{"compound": "AgCu3", "space_group": "P4/mmm", "system": "(110) slab, 11.4 Å film", "method": "HSE06", "calculated electronic band gap [eV]": 0.0}
{"compound": "WTe2", "space_group": "P-6m2", "method": "HISS+SOC", "calculated electronic band gap [eV]": 1.0, "measured": "WTe2 (Pmn21): band gap 0.07 eV (nanostructure, 1 layer, micro-focus laser ARPES at 30-40 K)"}
{"compound": "Nb2Ti3C5", "space_group": "C2/m", "system": "(100) surface, 17.8 Å film", "method": "HISS", "calculated electronic band gap [eV]": 0.0}
{"compound": "Hf4Rh3Zn", "space_group": "I4/mmm", "method": "PBEsol", "calculated electronic band gap [eV]": 0.0}